Computed values

| crystal | symmetry | system | functional | remark | result | observed |
|---|---|---|---|---|---|---|
| vacancy-ordered double perovskite cesium hexachlorostannate(IV) | - | - | PET-OMAD-S (machine-learned potential) | - | volume 30.8 Å³/atom | volume = 30.78 Å³/atom (diffraction) |
| rhombohedral InS (indium monosulfide) | R3m | two-dimensional crystal, 1L | LDA | - | ionization energy 6.44 eV | - |
| tetragonal PtRu | P4/mmm | Ir dopant on a Ru site (Ir(Ru)), doped at 1 in 16, biaxially strained by -1.6% in the (001) plane | PBEsol | - | lattice constant a 2.656 Å; lattice constant c 3.939 Å; mean distance from the doped site to its 12 nearest neighbours 2.711 Å; change in volume per atom 0.077 % | - |
| argutite (germanium oxide) | - | Sb dopant on a Ge site (Sb(Ge)), site fraction 1/8 | PBEsol | - | lattice constant a 4.503 Å; lattice constant c 2.954 Å; mean distance from the doped site to its 6 nearest neighbours 2.026 Å; change in volume per atom 5.908 % | - |
| zinc-blende cuprous chloride(110) slab | - | 7.5 Å thick | PBEsol | - | electron affinity 3.88 eV | - |
| monoclinic ordered Hf₀.₅Zr₀.₅S₂(010) slab | P2₁/m | 5.6 Å thick | HSE06 | - | ionization energy 5.50 eV | - |
| tetragonal Au₂Cu₂InSn | I4mm | - | PET-MAD-S 1.6 (machine-learned potential) | - | lowest optical phonon at the zone centre (negative if imaginary) 37.90 cm⁻¹ | - |
| cubic Ag₃Pt | Pm-3m | - | PBE | - | volume 17.1 Å³/atom | - |
| trigonal GaIn₂S₄ | P3m1 | - | r2SCAN+D4 | doubtful: it includes the strain energy of another functional's geometry | formation energy -0.69 eV/atom | - |
| trigonal Sn₃N₄ (tin(IV) nitride) | P31c | C dopant on a N site (C(N)) (site 2 of 4), site fraction 1/16 | PBE | doubtful | net spin moment of the cell 0.500 μB; largest spin moment on one atom 0.253 μB | - |
| alpha-lithium metaaluminate(11-20) slab | R-3m | 5.6 Å thick | PBE | doubtful: it includes the strain energy of another functional's geometry | surface energy 1.99 J/m2 | - |
| rhombohedral ordered Sn₀.₂Ge₀.₈S₀.₂Te₀.₈(11-20) slab | R3m | 8.4 Å thick | PET-MAD-S 1.6 (machine-learned potential) | - | surface energy 0.26 J/m2 | - |
| trigonal As₂In₃P | P3m1 | - | PET-OMat-S (machine-learned potential) | - | volume 28.6 Å³/atom | - |
| InAl2AsSb2 | P3m1 | (11-20) surface, 8.7 Å film | WC | doubtful: it includes the strain energy of another functional's geometry | surface energy 0.50 J/m2 | - |
| SnSiO4 | Cmmm | (010) surface, 16.1 Å film | LDA | - | electron affinity 5.91 eV | - |
| CdSe | Fm-3m | (001) surface, 8.6 Å film | PW91 | - | work function 5.23 eV | - |
| CuAu-I-type GaSb₀.₅As₀.₅ | - | - | PBEsol+D3(BJ) | - | computed gap between filled and empty levels 0.000 eV | - |
| monoclinic ordered InSbSe₀.₅Te₂.₅ | Cm | - | HSE06@PBE | - | computed smallest direct gap 0.856 eV | - |
| monoclinic ordered Ge₁.₅Si₁.₅N₄ | Cc | neutral Si on the Ge site (Si(Ge)) (site 2 of 3), simulation box of 28 atoms | HSE06+D3(BJ) | - | computed widest gap near the Fermi level 4.716 eV; computed gap between filled and empty levels 4.716 eV | - |
| hexagonal ordered Hg₀.₅Zn₀.₅S | P6₃mc | Ga dopant on a Hg site (Ga(Hg)), site fraction 1/8 | WC | - | computed widest gap near the Fermi level 0.319 eV; computed gap between filled and empty levels 0.000 eV | - |
| L10 CoNi(110) slab | P4/mmm | 3.4 Å thick | PBEsol | - | work function 4.93 eV | - |
| rutile stannic oxide(001) slab | - | 4.8 Å thick | r²SCAN | - | electron affinity 5.55 eV | SnO2 (P42/mnm): electron affinity = 4.8 eV |
| GaAlTe2 | P3m1 | sheet, 3 layers | LDA | doubtful | ionization energy 5.12 eV | - |
| HfSi7C8 | Pm | neutral Si vacancy (site 2 of 7), 32-atom cell | r²SCAN | doubtful: the cell, or its vacuum, may be too small for this result | mean outward shift of the defect site's first shell of neighbours 0.239 Å; largest shift of a host atom 1.149 Å | - |
| rhombohedral CSi₃(11-20) slab | R3m | 3.4 Å thick | PET-OMat-S (machine-learned potential) | - | surface energy 0.73 J/m2 | - |
| C49 titanium disilicide | Cmcm | neutral Ti vacancy (V(Ti)), Si-rich case, periodic cell with 30 atoms | revTPSS | doubtful: it includes the strain energy of another functional's geometry | formation energy 1.13 eV | - |
| CaMn2Ge2 | I4/mmm | (100) surface, 5.9 Å film | MACE-MPA-0 (machine-learned potential) | - | surface energy 1.22 J/m2 | - |
| tetragonal Al₅CuMoW | P4/mmm | Sn dopant on an Al site (Sn(Al)) (next to 8 Al and 4 W), site fraction 1/20 | PBE | - | density of states within about 0.4 eV of the Fermi level 0.212 states/eV per atom | - |
| LiSbSe₂ | - | S dopant on a Se site (S(Se)) (6-fold site) in a sheet, site fraction 1/16 | PBEsol | - | ionization energy 4.61 eV | - |
| rhombohedral ordered SnS₀.₅Te₀.₅(11-20) slab | R-3m | 8.5 Å thick | PBEsol | - | computed smallest direct gap 0.691 eV | - |
| orthorhombic F₄FeNi(010) slab | Cmmm | 10.1 Å thick | PBEsol | - | net magnetic moment 1.00 μB/atom | - |
| trigonal CoMnNi | P3m1 | - | PBEsol | - | formation energy 0.04 eV/atom | - |